{"formula": "CoRu", "sg": "P4/nmm", "xc": "PBEsol", "cell volume per atom [Å3/atom]": 11.9}
{"formula": "PbIn2ZrO6", "sg": "R32", "case": "at 4.5 GPa", "xc": "r²SCAN", "cell volume per atom [Å3/atom]": 13.2}
{"formula": "FeB-type YNi", "sg": "Pnma", "xc": "PBEsol", "cell volume per atom [Å3/atom]": 19.3, "observed": "volume = 20.34 Å³/atom (diffraction)"}
{"formula": "Cu3PSb", "sg": "P3m1", "case": "at 2 GPa", "xc": "PET-OMat-S (machine-learned potential)", "cell volume per atom [Å3/atom]": 16.2}